Calculated properties

Calculations on the (110) surface of NiO (space group Fm-3m) (7.3 Å film) with PBEsol (remark: doubtful: the cells may be in different spin or electronic states, so their differences needn't come from the stated change) yield a surface energy of 1.0 J/m².
With r²SCAN+D3(BJ)-ATM, we obtain for a 2D sheet of Hf3Zr2S9Se (space group Cm) (2L) a calculated smallest direct gap of 1.325 eV.
With LDA, we obtain for Au3MgZn2 (space group P-3m1) (remark: doubtful: it includes the strain energy of another functional's geometry) an energy of mixing from AuZn and AuMg in the Pm-3m structure of -16.24 meV/atom.
Calculations on a sheet of MoSeTe (space group P-3m1) (3 layers) with RPBE (remark: doubtful) yield an electron affinity of 4.3 eV.
With HSE06@PBE, we obtain for the Mg2ZnO3 (10-10) surface (space group P-3m1) (5.1 Å slab) an electron affinity of 3.5 eV.
With PET-OMat-S (machine-learned potential), we obtain for a Zr dopant on a Ta site (next to 3 C) in Ta4CN (space group P-3m1) (sublattice concentration 1/16) a substitution energy of 0.1 eV.
Calculations on a H dopant on a F site (next to 3 Sn and 1 Sr) in SrSnF4 (space group R-3m) (sublattice concentration 1/16) with PBEsol yield a lattice constant a of 4.069 Å, a lattice constant c of 20.11 Å, a mean distance from the doped site to its 4 nearest neighbours of 2.445 Å and a change in volume per atom of -0.116 %.
Calculations on the (11-20) surface of Ga2S3 (space group R-3) (12.4 Å film) with HSE06@PBE (remark: doubtful: the cells may differ in a second way, such as a distortion that only some of them made, so their differences needn't come from the stated change) yield an electron affinity of 4.4 eV.
Calculations on the alpha-PbO2-type tin(IV) oxide (100) surface (4.8 Å slab) with HSE06@PBE yield an ionization potential of 9.2 eV. In the lab, SnO2 (P42/mnm) shows an ionisation energy of 8.6 eV.
Calculations on a 2D sheet of β-gallium monoselenide (2L) with HSE06@PBE yield an electron affinity of 3.6 eV. When GaSe (phase not stated) is measured, the electron affinity is 3.35 eV.
Calculations on a 2D sheet of 2H-tantalum disulphide (3L) with PBE+D3(BJ) yield a cleavage energy of 0.6 J/m².
Calculations on the YLuO3 (11-20) surface (space group P3m1) (7.3 Å slab) with r2SCAN yield an ionization potential of 4.6 eV.
With r2SCAN, we obtain for neutral interstitial Cu in SiGe5N8 (space group Pm) (supercell size: 28 atoms, reference: pure elements) a defect formation energy of 3.7 eV.
Calculations on cubic tantalum(IV) carbide with PBEsol yield a bulk modulus of 346 GPa. As measured, it has a bulk modulus of 344 GPa (room-temperature experiment of Brown et al. 1966).
Calculations on a Sb dopant on a Te site in beta-disilver telluride (space group P2_1/c) (sublattice concentration 1/8) with r2SCAN yield a lattice constant a of 7.968 Å, a lattice constant b of 4.484 Å, a lattice constant c of 9.067 Å, a mean distance from the doped site to its 8 nearest neighbours of 2.894 Å and a change in volume per atom of -0.994 %.
With PBE, we obtain for a (110) slab of stishovite (silicon(IV) oxide) (14.8 Å slab) (remark: doubtful: it includes the strain energy of another functional's geometry) a surface energy of 1.1 J/m². When SiO2 (phase not stated) is measured, the mean surface energy is 0.307 J/m² (silica).